Calculated properties

According to AM05, tetragonal K2AuFeH6 (potassium gold iron hydride) [P4/mmm, No. 123] has a DOS within ~0.2 eV of EF of 0.531 states/eV per atom, a spin polarisation in the vicinity of the Fermi level of -80.63 % and a maximum spin magnetic moment on a single atom of 1.915 μB. At the SevenNet-l3i5 (machine-learned potential) level, rhombohedral Cd3InAlO6 (cadmium indium aluminum oxide) [R3m, No. 160] shows a cell volume per atom of 14.2 Å³ per atom. According to PBE+D3(BJ), tetragonal GaAlAs2 (gallium aluminum arsenide) [P-4m2, No. 115] has a cell volume per atom of 22.9 Å³ per atom. At the PET-OMAD-S+D3(BJ) (machine-learned potential) level, rhombohedral Sb2SeTe2 [R3m, No. 160] (remark: without LO-TO splitting) shows a maximum zone-center phonon frequency (no LO-TO splitting) of 178 cm-1. When Sb2SeTe2 (rhombohedral tetradymite-type, R-3m) is measured, the highest zone-centre phonon is 168 cm⁻¹ (300 K, polarised micro-Raman). According to rev-vdW-DF2, monoclinic CaSn3O4 (calcium tin oxide) [Cm, No. 8] has a ΔEf of -1.74 eV atom⁻¹. At the DFT-PBEsol level, hexagonal Cu2SeTe [P-6m2, No. 187] (+0.8% [0001] uniaxial strain) shows a unit-cell edge length a of 3.986 Å, a c-axis length of 5.267 Å, a calculated density of 7.644 g/cm³, a mean NN distance of 2.593 Å, a shortest Te nearest-neighbour distance of 2.676 Å and a longest center-to-vertex distance in the Te coordination polyhedron of 2.676 Å. At the DFT-HSE06 level, a 2D sheet of Ga2TeSe (uniaxial strain of +1.5% parallel to the shortest primitive vector) (remark: doubtful) shows an electron affinity of 4.16 eV. According to DFT-PBE, tetragonal Ti2HgN2 (titanium mercury nitride) [P4mm, No. 99] has a unit-cell edge length a of 3.905 Å, a c-axis length of 5.653 Å, a calculated density of 6.247 g/cm³ and a mean NN distance of 2.108 Å. According to PBE+D3(BJ), orthorhombic MoSSe [Imm2, No. 44] has a unit-cell edge length a of 3.213 Å, a cell length b of 24.91 Å, a c-axis length of 5.553 Å, a calculated density of 6.187 g/cm³ and a mean NN distance of 2.439 Å. At the PET-OMat-S (machine-learned potential) level, monoclinic Y6ScInN8 (yttrium scandium indium nitride) [C2/m, No. 12] (+0.75% [001] uniaxial strain) shows a strain energy per atom of 0.598 meV/atom and a uniaxial stress σ (positive in tension) of 1.846 GPa. At the SevenNet-0+D3(BJ) (machine-learned potential) level, ferruccite (NaBF4) [Cmcm, No. 63] (+0.5% (100) biaxial strain) shows a cell volume per atom of 12.1 Å³ per atom. Measurements on unstrained NaBF4 (Cmcm) find a volume of 12.11 Å³/atom (diffraction). According to PBE+D3(BJ), hexagonal Cu4C2N3F3 [P-62m, No. 189] has a ΔEf of 0.36 eV atom⁻¹.